We ran PBEsol on CsLaO₆Pb₂ (P4/mmm, no. 123) and found that its heat of formation is -1.67 eV per atom.
When ReS₆V₂ (Cm, no. 8) is calculated with r2SCAN+D3(BJ), the heat of formation is -1.03 eV per atom.
We ran vdW-DF2 on CaV4O10 (Pmm2) (spins alternating (100) planes) and found that its magnetic moment per atom is 0.07 μB per atom.
We ran mBEEF on Ag₃Se₄Te (C2/m, no. 12) and found that its density of electronic states g(E) within roughly 0.4 eV on either side of the Fermi level is 0.430 states/eV per atom.
We ran SevenNet-0 (machine-learned potential) on CsNaO₆Ta₂ (Amm2, no. 38) (remark: without LO-TO splitting) and found that its maximum zone-center phonon frequency (no LO-TO splitting) is 817 cm-1.
When HgO₆Si₂Zn (P3m1, no. 156) is calculated with mBJ, the hole effective mass (harmonic mean over directions) is 1.462 m_e and the median optical transition energy is 9.905 eV.
When S₂Sb₄SeTe₃ (Imm2, no. 44) is calculated with BEEF-vdW, the density of electronic states g(E) within roughly 0.2 eV on either side of the Fermi level is 0.429 states/eV per atom.
We ran r2SCAN+SOC on La₂MnP₄Pd₃ (P-4m2, no. 115) (remark: not the ground state) and found that its computed band gap is 0.00 eV.
When Ag₂Mn₂NiO₆ (R-3, no. 148) is calculated with PET-OMat-S (machine-learned potential) (remark: not the ground state), the lowest zone-centre optic mode frequency (negative when imaginary) is 12.20 cm-1.
We ran r²SCAN on Hg₃Mg₂S₂Te₃ (Imm2, no. 44) (at 6 GPa) and found that its density of electronic states g(E) within roughly 0.2 eV on either side of the Fermi level is 0.277 states/eV per atom.
When MoNb₆Pd (I4/mmm, no. 139) (-1.5% biaxial strain in the (110) plane) is calculated with MACE-MPA-0 (machine-learned potential), the volume per atom is 17.2 A^3/atom.
We ran PBEsol+D3(BJ) on C₂H₄N₂O₂ (P2₁/c, no. 14) and found that its computed smallest direct gap is 3.569 eV.
When FeMo₄Sc (C2/m, no. 12) is calculated with PBEsol, the volume per atom is 15.2 A^3/atom.
When Mo₃Se₂SnTe₆ (P3m1, no. 156) is calculated with r2SCAN+rVV10, the volume per atom is 25.8 A^3/atom.
We ran LDA on tetragonal CHN (I4mm, no. 107) and found that its volume per atom is 11.0 A^3/atom.
We ran TASK on BeCd₃Mg₂Se₆ (P3m1, no. 156) and found that its hole effective mass (harmonic mean over directions) is 0.515 m_e.
When BaBrO₆Rh (P312, no. 149) (on the lattice of BaRhO6I) is calculated with r²SCAN (remark: doubtful: two programs disagree under PBEsol), the computed smallest direct gap is 0.794 eV.
When Te₅Zr (Cmcm, no. 63) is calculated with r2SCAN+D3(BJ), the volume per atom is 33.7 A^3/atom.
We ran LAK on CuPtScSn (F-43m, no. 216) and found that its density of electronic states g(E) within roughly 0.2 eV on either side of the Fermi level is 0.303 states/eV per atom and its average band velocity magnitude at EF is 5.214 10⁵ m/s.
When CNTiZr (R3m, no. 160) is calculated with PET-OMAD-S (machine-learned potential), the heat of formation is -1.45 eV per atom.
When double perovskite Ba₂ILiO₆ is calculated with LDA, the Poisson's ratio νH in the Hill approximation is 0.256, the polycrystalline longitudinal sound velocity is 5.398 km s⁻¹, the polycrystalline shear wave velocity is 3.090 km s⁻¹ and the Debye temperature derived from elastic moduli is 432.4 K.
We ran r2SCAN+D3(BJ) on C4HN5 (P21/c) (at 6 GPa) and found that its maximum first-shell C–neighbour separation r_max is 1.408 Å and its relative volume change is -19.14 %.
When rock-salt CsH (Fm-3m, no. 225) is calculated with r2SCAN+rVV10, the bulk elastic modulus is 11 GPa. In the lab, CsH (Fm-3m) shows a bulk modulus of 8.1 GPa (Equation of state fit to V(P) over 0-0.8 GPa).
When CaCu₆Ga₂ (P4/mmm, no. 123) is calculated with rMS-RPBEl, the density of electronic states g(E) within roughly 0.2 eV on either side of the Fermi level is 0.351 states/eV per atom.
When AuFeNi₂ (R-3m, no. 166) is calculated with EAM (force field), the volume per atom is 12.9 A^3/atom.
We ran MACE-MPA-0 (machine-learned potential) on LuLiO2 (P63/mmc) and found that its bulk elastic modulus is 104 GPa.
We ran PBEsol on Mg₂SSe (P-4m2, no. 115) (-1% uniaxial strain along [100]) and found that its computed smallest direct gap is 2.669 eV.
When Mg2MnIBr5 (Cm) (spins alternating (010) planes) is calculated with vdW-DF2, the largest on-site spin moment is 4.453 μB.
When MoSe₂Te₂Ti (P3m1, no. 156) (+1.6% biaxial strain in the (0001) plane) is calculated with r2SCAN+rVV10, the lattice parameter a is 3.574 Å, the c-axis length is 13.36 Å, the mass density is 6.257 g/cc, the avg. NN distance rNN is 2.632 Å, the minimum first-shell coordination distance d_min of Se is 2.547 Å and the maximum first-shell Se–neighbour separation r_max is 2.581 Å.
We ran PBEsol on In5Ga2SbN8 (P3m1) and found that its volume per atom is 14.8 A^3/atom.
We ran SevenNet-l3i5 (machine-learned potential) on Mn₄Ni (I4/m, no. 87) and found that its lowest zone-centre optic mode frequency (negative when imaginary) is 173.7 cm-1.
When BaPbNCl (Pmm2) is calculated with r²SCAN, the lattice parameter a is 3.801 Å, the unit-cell edge length b is 5.680 Å, the c-axis length is 5.063 Å, the mass density is 5.985 g/cc, the avg. NN distance rNN is 2.614 Å and the minimum first-shell coordination distance d_min of Pb is 2.324 Å.